Simulation summary

| Formula | Symmetry | Functional | K0 [GPa] | experiment |
|---|---|---|---|---|
| Pt3Ni3Zn2 | Pmmm | r2SCAN | 206 | - |
| Tl2LiAlH6 | Fm-3m | PBEsol | 39 | - |
| rock-salt lanthanum mononitride | Fm-3m, cubic | LDA | 136 | bulk modulus = 135 GPa (rocksalt (B1), powder, 300 K, high-pressure XRD) |
| Cu2BiLaO4 | P-3m1, trigonal | WC | 109 | - |